First-principles data

## PdAg [Pmmn]
EAM (force field) results
atomic volume: 15.8 Å³/atom

## Al<sub>2</sub>TaC<sub>2</sub> [Immm], under 4.5 GPa pressure
r²SCAN-L results
atomic volume: 11.6 Å³/atom

## In<sub>3</sub>S<sub>4</sub> [C2/m]
PET-OMat-S (machine-learned potential) results
atomic volume: 23.9 Å³/atom
observed: In3S4 (Fd-3m): volume = 22.02 Å³/atom (diffraction)

## As2PTe3 [P-3m1]
LDA results
atomic volume: 24.9 Å³/atom

## MgHf<sub>2</sub>B<sub>6</sub> [P6/mmm]
r²SCAN results
atomic volume: 9.8 Å³/atom

## Zr2PdSi2 [Immm], +3% uniaxial strain along [010]
GGA-PBEsol results
atomic volume: 16.9 Å³/atom

## cubic BaFeO3 [Pm-3m], +2.4% uniaxial strain along [111]
optPBE-vdW results
atomic volume: 12.6 Å³/atom
observed: unstrained BaFeO3 (R3m): volume = 13.08 Å³/atom (293 K, diffraction)

## Pb2MgSe3 [Immm], +2% biaxial strain in the (001) plane
GGA-PBEsol results
atomic volume: 26.5 Å³/atom

## NbV<sub>3</sub>O<sub>10</sub> [P1], under 1.5 GPa pressure
r²SCAN results
atomic volume: 12.4 Å³/atom

## TiFeCoIn [F-43m]
PET-OMat-S (machine-learned potential) results
atomic volume: 13.9 Å³/atom

## CsSrCaO6Cl [R3]
r²SCAN results
atomic volume: 15.4 Å³/atom

## Hf<sub>4</sub>ZrN<sub>4</sub> [I4/m], -1.5% biaxial strain parallel to (001)
r²SCAN results
atomic volume: 12.8 Å³/atom

## In<sub>3</sub>Ag<sub>2</sub>Co<sub>2</sub>Sb<sub>3</sub> [P3m1]
HSE12s results
atomic volume: 21.4 Å³/atom

## Ca2InBi5 [I4/mmm]
r²SCAN results
atomic volume: 30.2 Å³/atom

## BaPbNCl [Pmm2], under 6 GPa pressure
MACE-MPA-0 (machine-learned potential) results
atomic volume: 24.8 Å³/atom

## NbW<sub>3</sub>Se<sub>6</sub>Te<sub>2</sub> [P-6m2], ε_[1-100] = -0.8%, uniaxial
rev-vdW-DF2 results
atomic volume: 21.8 Å³/atom

## Ag<sub>2</sub>HfSe<sub>3</sub> [C2/m], under 1 GPa pressure
PET-OMat-S (machine-learned potential) results
atomic volume: 23.8 Å³/atom

## Co<sub>4</sub>Sn [R-3m]
GGA-PBEsol results
atomic volume: 12.9 Å³/atom

## GaAs<sub>5</sub>Se<sub>6</sub>Te<sub>3</sub> [P3m1]
HSE06+D3 results
atomic volume: 24.2 Å³/atom

## ZrAuSn [Pnma]
GGA-PBEsol results
atomic volume: 20.2 Å³/atom

## Mg<sub>4</sub>La<sub>4</sub>BiP<sub>3</sub>O<sub>2</sub> [Amm2]
optPBE-vdW results
atomic volume: 20.9 Å³/atom

## YNi<sub>2</sub>Zn [Pmma]
SevenNet-0 (machine-learned potential) results
atomic volume: 16.0 Å³/atom

## SnMoS<sub>2</sub>Se<sub>2</sub> [C2/m]
rVV10 results
atomic volume: 23.5 Å³/atom

## Zr<sub>5</sub>Ru<sub>4</sub>In [P4/mmm], ε_[100] = -1.2%, uniaxial
GGA-PBEsol results
atomic volume: 17.7 Å³/atom

## C<sub>6</sub>H<sub>11</sub>I<sub>3</sub>N<sub>2</sub>O [P2<sub>1</sub>/c], under 2 GPa pressure
HSE results
atomic volume: 12.6 Å³/atom
observed: C6H11I3N2O (P21/c) at ambient pressure: volume = 13.64 Å³/atom (150 K, diffraction)

## NaCl-type gallium telluride
rSCAN results
atomic volume: 25.0 Å³/atom
observed: GaTe (C2/m): volume = 29.94 Å³/atom (diffraction)

## CoPd [Pm-3m]
mBEEF results
remark: doubtful: the run may have ended in a false, metastable or unconverged electronic or spin state
atomic volume: 13.1 Å³/atom

## LuAgO<sub>2</sub> [P6<sub>3</sub>/mmc]
HSE results
atomic volume: 15.9 Å³/atom

## Pt<sub>5</sub>PbP [P4/mmm], -2.4% biaxial strain parallel to (110)
GGA-PBEsol results
atomic volume: 15.7 Å³/atom

## Cu2S3 [R-3m]
HSE06+D3(BJ) results
atomic volume: 14.0 Å³/atom

## Ge<sub>2</sub>C<sub>3</sub> [Imm2]
rev-vdW-DF2 results
atomic volume: 11.2 Å³/atom

## r-TiAl<sub>2</sub>, +1.5% biaxial strain parallel to (001)
EAM (force field) results
atomic volume: 16.8 Å³/atom
observed: unstrained TiAl2 (Cmmm): volume = 16.09 Å³/atom (diffraction)